{"compound": "MgZnGe2O6", "space_group": "R3", "system": "under biaxial strain of +3% in the (0001) plane", "method": "rigid-ion Morse (force field)", "volume [Å³ per atom]": 10.3}
{"compound": "A15 vanadium-gallium", "space_group": "Pm-3n", "method": "DFT-LDA", "volume [Å³ per atom]": 12.8}
{"compound": "copper cobalt tin selenide", "space_group": "Fmm2", "system": "+3% strain applied along the [001] axis", "method": "DFT (PBEsol)", "net moment [μB per atom]": 0.00}
{"compound": "indium(I) iodide", "system": "two-dimensional structure", "method": "DFT-LDA", "mean in-plane Young's modulus of the sheet [N/m]": 14.32}
{"compound": "PZT 50/50", "space_group": "R3m", "method": "DFT (PBEsol)", "lowest optical phonon at the zone centre (negative if imaginary) [cm⁻¹]": -67.25, "mean electronic relative permittivity": 6.913, "long-wavelength refractive index (mean over directions)": 2.629, "birefringence (extraordinary less ordinary index)": -0.095, "experiment": "PbZr0.5Ti0.5O3 (alloy, P4mm): refractive index = 2.54 (film, ellipsometry at 633 nm); PbZr0.5Ti0.5O3 (perovskite, P4mm): electronic permittivity = 5.64 (film, spectroscopic ellipsometry)"}
{"compound": "CuPt-ordered InGaSb2", "space_group": "R3m", "system": "at 6 GPa", "method": "DFT (PBE)", "lattice constant a [Å]": 4.363, "lattice constant c [Å]": 21.47, "density [g/cm³]": 6.023, "mean distance to the nearest neighbour [Å]": 2.637, "shortest distance from Ga to its first shell of neighbours [Å]": 2.594, "longest distance from Ga to its first shell of neighbours [Å]": 2.639}
{"compound": "Sc2Mg", "space_group": "P63/mmc", "system": "on the lattice of Sc2Al", "method": "r2SCAN meta-GGA", "mean distance to the nearest neighbour [Å]": 2.911, "mean distance from the Mg site to its 11 nearest neighbours [Å]": 3.086}
{"compound": "MoTaW2", "space_group": "Cmm2", "method": "DFT (PBE)", "volume [Å³ per atom]": 16.6}
{"compound": "Tl2Ga2SeTe3", "space_group": "Fmm2", "system": "under biaxial strain of -1% in the (100) plane", "method": "DFT (PBEsol)", "volume [Å³ per atom]": 28.0}
{"compound": "Sr3HfTi2O9", "space_group": "P4/mmm", "system": "under 4 GPa pressure", "method": "r²SCAN0", "calculated band gap [eV]": 4.34}
{"compound": "wurtzite ZnS", "space_group": "P63mc", "system": "+1.5% biaxial strain in the (10-10) plane", "method": "GW (G0W0@PBE)", "calculated smallest direct gap [eV]": 3.209, "experiment": "unstrained ZnS (2H, P63mc): band gap = 3.91 eV (2 K, gap at Gamma)"}
{"compound": "Ta2InSnS4", "space_group": "P-6m2", "method": "DFT (PBEsol)", "density of states within about 0.4 eV of the Fermi level [states/eV per atom]": 0.341}
{"compound": "Mo3Fe3AlGe", "space_group": "Pm", "system": "under biaxial strain of +0.8% in the (010) plane", "method": "SCAN", "density of states within about 0.2 eV of the Fermi level [states/eV per atom]": 0.527, "spin polarisation near the Fermi level [%]": -8.84, "largest spin moment on one atom [μB]": 2.578}
{"compound": "WSSe", "system": "sheet", "method": "HSE03", "remark": "doubtful", "electron affinity [eV]": 3.34}
{"compound": "Al2B3N4P", "space_group": "Imm2", "system": "+1.12% [001]/[100] shear strain", "method": "revTPSS", "calculated band gap [eV]": 0.81}
{"compound": "Ba2ZrTiO6", "space_group": "Fm-3m", "method": "DFT (PBE)", "lattice constant a [Å]": 8.261, "density [g/cm³]": 6.006, "mean distance to the nearest neighbour [Å]": 2.202, "shortest distance from Ti to its first shell of neighbours [Å]": 2.008, "longest distance from Ti to its first shell of neighbours [Å]": 2.008}
{"compound": "NiAgIn2", "space_group": "C2/m", "method": "PET-OMat-S (machine-learned potential)", "bulk modulus [GPa]": 76}
{"compound": "MoCoAl10", "space_group": "R-3", "system": "+2.4% (0001) biaxial strain, out-of-plane dimension fixed", "method": "WC", "calculated band gap [eV]": 0.00}
{"compound": "Pt2RhCu9", "space_group": "P4/mmm", "method": "MACE-MPA-0 (machine-learned potential)", "energy of formation [eV per atom]": -0.08}
{"compound": "Mn2AuAl", "space_group": "Pmmm", "system": "+1.5% biaxial strain in the (001) plane", "method": "r2SCAN meta-GGA", "net moment [μB per atom]": 1.78}
{"compound": "Ba2FeWO6", "space_group": "Fm-3m", "system": "+2% (001) biaxial strain, out-of-plane dimension fixed", "method": "CHGNet 0.3.0 (machine-learned potential)", "energy relative to the unstrained cell [meV/atom]": 7.191, "mean in-plane stress, positive in tension [GPa]": 3.948}
{"compound": "lithium metagermanate", "space_group": "Cmc21", "system": "under biaxial strain of -0.5% in the (010) plane", "method": "PET-OMat-S+D3(BJ) (machine-learned potential)", "volume [Å³ per atom]": 10.5, "experiment": "unstrained Li2GeO3 (Cmc21): volume = 10.66 Å³/atom (diffraction)"}
{"compound": "SiGe", "space_group": "Pmma", "system": "+2.4% (100) biaxial strain, out-of-plane dimension fixed", "method": "WC", "energy relative to the unstrained cell [meV/atom]": 14.81, "mean in-plane stress, positive in tension [GPa]": 4.308}
{"compound": "NaScSe2O6", "space_group": "Pnma", "system": "+2.25% shear strain between [010] and [100]", "method": "r2SCAN meta-GGA", "remark": "doubtful: the cells may differ in a second way, such as a distortion that only some of them made, so their differences needn't come from the stated change", "calculated smallest direct gap [eV]": 4.293, "experiment": "unstrained NaScSe2O6 (Pnma): optical gap = 5.5 eV (298 K, UV-vis diffuse reflectance)"}
{"compound": "Cd4BeSe2Te3", "space_group": "Imm2", "method": "DFT (PBEsol)", "hole mass (harmonic mean over directions) [m_e]": 0.184}
{"compound": "BaMnPd2", "space_group": "P4/mmm", "method": "SevenNet-l3i5 (machine-learned potential)", "shear modulus (Hill average) [GPa]": 17.51, "Young's modulus (Hill average) [GPa]": 47.76, "elastic constant C11 [GPa]": 57.83, "elastic constant C12 [GPa]": 49.62, "elastic constant C13 [GPa]": 56.44, "elastic constant C33 [GPa]": 131.3}
{"compound": "FeCoPt2", "space_group": "F-43m", "method": "EAM (force field)", "longitudinal speed of sound in a polycrystal [km/s]": 4.443, "transverse speed of sound in a polycrystal [km/s]": 1.876, "elastic Debye temperature [K]": 273.6}
{"compound": "NaBiRu2O6", "space_group": "Cmm2", "method": "DFT (PBE)", "volume [Å³ per atom]": 12.5}
{"compound": "TiSiO4", "space_group": "P-6m2", "system": "+3% uniaxial strain along [1-100]", "method": "rigid-ion Morse (force field)", "remark": "without LO-TO splitting", "top optical phonon [cm⁻¹]": 1052}
{"compound": "zinc-blende indium bismuthide", "method": "DFT (PBEsol)", "volume [Å³ per atom]": 38.0, "experiment": "InBi (P4/nmm): volume = 29.88 Å³/atom (diffraction)"}
{"compound": "TlGaSb2", "space_group": "P4/mmm", "method": "PET-OMat-S (machine-learned potential)", "remark": "doubtful: it relaxed to a cell whose proportions differ from the given one's by over 8%; without LO-TO splitting", "top optical phonon [cm⁻¹]": 90}
{"compound": "rubidium tin bromide", "space_group": "Pm-3m", "system": "+1% (111) biaxial strain, out-of-plane dimension fixed", "method": "PBE+D3(BJ)+SOC", "hole mass (harmonic mean over directions) [m_e]": 0.058}